First-principles data

r²SCAN+rVV10 predicts that Zr$_3$Lu$_4$O$_{12}$ (P$\bar{1}$, No. 2) has a volume of 13 Å³/atom.
r2SCAN gives a (110)-oriented Ga$_8$Tb$_3$ surface (C2/m, No. 12) a work function of 4.0 eV.
r2SCAN gives YSr$_2$O$_3$ (Immm, No. 71) an energy of formation of -3.0 eV/atom.
r²SCAN+U predicts that MnNiO$_2$F$_2$ (P2/c, No. 13) has a volume of 10 Å³/atom.
r²SCAN+U predicts that CoTi2O5 (Cmcm) (gap: HSE06, wavelength: 589, thickness: 500) has a theoretical Kane energy of the transition across the least direct gap of 0.00 eV.
r2SCAN predicts that delafossite-type CuNdO$_2$ has a volume of 17 Å³/atom. When CuNdO2 (R-3m) is measured, the volume is 16.99 Å³/atom (diffraction).
HSE06 predicts that pyrite-type magnesium dioxide has a theoretical least direct gap of 6.48 eV. When MgO2 (Pa-3) is measured, the optical gap is 4.41 eV (nanostructure, UV-Vis absorption).
HSE06 gives Y2CTe (P63/mmc) (temperature: 300) (remark: without scattering by electrons; metallic, and in good metals electrons carry most of the heat; the lattice part leaves out scattering by electrons, so may be too high) a lattice thermal conductivity in its best direction at 300 K by the Boltzmann equation in HSE06 of 5.93 W/(m K), a mean lattice thermal conductivity with one isotope of each element at 300 K by the Boltzmann equation in HSE06 of 5.52 W/(m K), a lattice thermal conductivity along a at 300 K by the Boltzmann equation in HSE06 of 5.17 W/(m K), a lattice thermal conductivity along b at 300 K by the Boltzmann equation in HSE06 of 5.17 W/(m K) and a lattice thermal conductivity along c at 300 K by the Boltzmann equation in HSE06 of 5.93 W/(m K).
r²SCAN, with independent particles gives BiGdSr (P4/nmm, No. 129) a film's extinction coefficient k at 193 nm of 1.79 and a film's refractive index n at 193 nm of 1.29.
r²SCAN+rVV10 predicts that Bi3PrSe6 (No. 11) has a density of 7.34 g/cm³ and an energy above competing phases of 24 meV/atom.
Boltzmann equation in r²SCAN predicts that NaGaGe2O6 (C2/c) has a share of the lattice thermal conductivity that is tunnelling between modes at 300 K by the Boltzmann equation in r2SCAN of 15.23 %, a ratio of the best direction's lattice thermal conductivity to the worst's at 300 K by the Boltzmann equation in r2SCAN of 1.56, a lattice thermal conductivity in its worst direction at 300 K by the Boltzmann equation in r2SCAN of 3.00 W/(m K), a mean width of the phonons, as a share of their frequency, at 300 K by the Boltzmann equation in r2SCAN of 2.96 % and a mean lattice thermal conductivity in r2SCAN at 300 K of 3.67 W/(m K).
r2SCAN predicts that Cu$_4$Ba$_3$Sb$_4$ (C2/m, No. 12) has an energy of formation of -0.7 eV/atom.